Compound; Space group; Case; Functional; V/N [Å³/atom]; experiment
Sc4P3S; Cmmm; -; PBEsol; 17.8; -
TaNbO5; Pm; at 5 GPa; BLYP; 14.1; -
KAgC2; P42/mmc; -; PET-MAD-S 1.6 (machine-learned potential); 24.6; -
CaCo3CuB; P6/mmm; -; PBEsol; 12.2; -
Ba3NiO4; R-3c; -; r2SCAN; 18.4; -
FeCu2Al4; R3m; R3m order with 75% unlike pairs; PBEsol; 13.6; -
Ca10N4SeS3; P1; -; r2SCAN; 20.9; -
C15H10O2; P-1; -; r2SCAN+D3(BJ); 9.2; volume 9.78 Å³/atom (296 K, diffraction)
Ti3Mo2C2N3; R3m; -; PET-OMat-S (machine-learned potential); 10.0; -
RbKOsO2F4; Cm; at 4 GPa; r2SCAN; 14.2; -
Sc3RuCoGa4; P-6; -1.6% biaxial strain in the (0001) plane; PBEsol; 15.8; -
In5GaN5As; P3m1; -; PBEsol; 16.5; -